First-principles data

PBEsol run on HgZn2S3 [C2] finished: directionally averaged hole effective mass (harmonic mean) = 0.507 mₑ, VRH shear modulus G = 29.66 GPa, Young's modulus (Voigt–Reuss–Hill average) = 77.00 GPa, isotropic Poisson ratio (VRH) = 0.298, polycrystalline P-wave velocity = 4.085 km/s
MACE-MPA-0 (machine-learned potential) run on Y2AgO2 [I4/mmm] finished: lowest zone-centre optic mode frequency (negative when imaginary) = 68.55 cm⁻¹
HSE12s run on NaCaAsO4 [I-4] finished: calculated band gap = 5.93 eV
MACE-MPA-0 (machine-learned potential) run on SnCd2ZnO4 [Imma] finished: VRH shear modulus G = 16.80 GPa, Young's modulus (Voigt–Reuss–Hill average) = 47.16 GPa, isotropic Poisson ratio (VRH) = 0.404, polycrystalline P-wave velocity = 3.843 km/s, transverse acoustic velocity vT in polycrystalline form = 1.542 km/s, Debye temperature from elastic constants = 216.3 K
vdW-DF-cx run on HfTiMnNi [P4mm] finished: mean density of states in a window of roughly ±0.2 eV centred on EF = 0.751 states/eV per atom, mean Fermi speed = 3.273 10⁵ m/s
r²SCAN run on lanthanum oxyorthosilicate (La2SiO5) [I41/amd] finished: theoretical density = 4.683 g cm⁻³, average nearest-neighbor distance = 1.922 Å, unit cell dimension a = 6.222 Å, unit-cell parameter c = 14.14 Å, ⟨dNN⟩ (La site, 6-fold coordination) = 2.432 Å
HSE06 run on LuNi2P2 [P-3m1] (remark: doubtful: it includes the strain energy of another functional's geometry) finished: E_f = -0.94 eV/atom
MACE-MPA-0 (machine-learned potential) run on CdSc2InN [P4/mmm] finished: C44 = 49.42 GPa, isotropic Poisson ratio (VRH) = 0.250, polycrystalline P-wave velocity = 5.062 km/s, transverse acoustic velocity vT in polycrystalline form = 2.921 km/s, Debye temperature from elastic constants = 367.4 K
LAK run on Ir2CoNiCu2Al6 [I4mm] (remark: doubtful: it includes the strain energy of another functional's geometry) finished: E_f = -0.60 eV/atom
r²SCAN run on Mo2InGaO6 [Pm] finished: E_f = -1.66 eV/atom
PBEsol run on La5Te [P4/mmm], keeping the Y5Te lattice finished: mean density of states in a window of roughly ±0.2 eV centred on EF = 1.343 states/eV per atom, free-carrier plasma energy averaged over all directions = 3.976 eV, free-carrier plasma energy in the ab plane = 4.141 eV, c-axis Drude plasma frequency = 3.623 eV, ρ × λ (directional average) = 12.15 10⁻¹⁶ Ω m², in-plane ρ0 × λ (⊥ c) = 11.02 10⁻¹⁶ Ω m²
MACE-MPA-0 (machine-learned potential) run on NaScAg2Cl6 [R3] finished: E_f = -1.50 eV/atom
TASK run on Sc3Y2Al2N7 [R-3m] finished: directionally averaged hole effective mass (harmonic mean) = 0.460 mₑ
LDA run on Cs2GeCl4Br2 [I4/mmm] finished: lowest zone-centre optic mode frequency (negative when imaginary) = 53.20 cm⁻¹
optB88-vdW run on LaMg3 [P63/mmc] finished: V/N = 27.2 A^3/atom; vs measured: LaMg3 (Fm-3m): volume = 26.29 Å³/atom (diffraction)
PBEsol run on Pt3In4 [Cmmm] finished: bulk resistivity at room temperature = 15.8 μΩ·cm
PBEsol run on Pb5S2Se3 [Immm] finished: E_f = -0.54 eV/atom
HSE06 run on LuAlCO [R-3m] finished: V/N = 12.7 A^3/atom
r²SCAN run on NaCl-type barium polonide finished: unit cell dimension a = 7.206 Å, theoretical density = 6.148 g cm⁻³, average nearest-neighbor distance = 3.603 Å, average nearest-neighbor distance around Po (CN = 6) = 3.603 Å; vs measured: a = 7.119 Å (NaCl type, 298 K), density = 6.3 g/cm³ (halite type)
PBEsol run on ScPd2Au [P4/mmm] finished: bulk elastic modulus = 169 GPa
PBE0 run on Al4NP2As [Amm2] finished: calculated band gap = 0.65 eV
PBEsol run on SnHgS2 [R3m] finished: bulk elastic modulus = 43 GPa
LDA run on FeIn2 [Fmmm] (remark: not the ground state) finished: mean density of states in a window of roughly ±0.4 eV centred on EF = 0.720 states/eV per atom, highest spin moment of any atom = 2.100 Bohr magnetons
PBEsol run on Mg2Zn3CdS2Se4 [P1], -3% biaxial strain in the (100) plane (remark: without LO-TO splitting) finished: ω_max(Γ) = 370 cm⁻¹
HSE06 run on Sr4Zn [I4/mmm] finished: V/N = 45.9 A^3/atom
HSEsol run on Ti2Cd [C2/m] finished: frequency of the highest optical mode at Γ in the computed cell = 329.4 cm⁻¹
PBEsol run on Sn2Si7C [R3m], +1.5% biaxial strain parallel to (0001) finished: calculated band gap = 0.00 eV
rev-vdW-DF2 run on La2H2Te2SeS [Pm] finished: E_f = -1.08 eV/atom
MS2 run on Mg3Rh2PdIn3 [P-62m] finished: E_f = -0.43 eV/atom
HSE06+D3(BJ) run on γ-indium monoselenide [R3m], under uniaxial strain of -2.4% in the [11-20] direction finished: calculated band gap = 1.32 eV; vs measured: unstrained InSe (γ, R3m): band gap = 1.25 eV (single crystal, 298 K, PL peak energy, exfoliated multilayer flake about 20 nm thick, photoluminescence)
HSE06 run on Lu4CNO2 [I4/mmm] finished: mean density of states in a window of roughly ±0.2 eV centred on EF = 0.134 states/eV per atom
SevenNet-l3i5 (machine-learned potential) run on calcium hexafluoroplumbate (CaPbF6) [Fm-3m], at 8 gigapascals finished: V/N = 18.4 A^3/atom